First-principles data

LDA gives γ-gallium selenide (space group R3m) a calculated bandgap of 0.53 eV. When it is measured, the band gap is 2.0 eV.

PBE+D3(BJ) gives a two-dimensional structure of Janus SnSSe (2L) a calculated bandgap of 0.80 eV. Experiment gives SnSSe (alloy, P-3m1) a band gap of 1.59 eV (nanostructure, diffuse reflectance).